Computed values

Within DFT (PBE), LuScSi2O7 (C2) is found to have a transverse speed of sound in a polycrystal of 3.765 km/s and an elastic Debye temperature of 542.7 K.
Within PET-OMAD-S (machine-learned potential), zinc blende GaN is found to have a transverse speed of sound in a polycrystal of 4.049 km/s and an elastic Debye temperature of 596.0 K. As measured, GaN (P63mc) has a transverse speed of sound of 4.444 km/s (single crystal, average of measured single-crystal elastic constants). As measured, GaN (wurtzite, P63mc) has a Debye temperature of 600 K.
Within DFT (r2SCAN), Ba3PbO (Pm-3m) (on the lattice of Sr3PbO) is found to have a transverse speed of sound in a polycrystal of 2.264 km/s and an elastic Debye temperature of 248.5 K.
ordered Sn0.2Si0.8C (I-4) was studied in GFN1-xTB (tight binding), where its transverse speed of sound in a polycrystal equals 5.370 km/s and its elastic Debye temperature equals 783.6 K.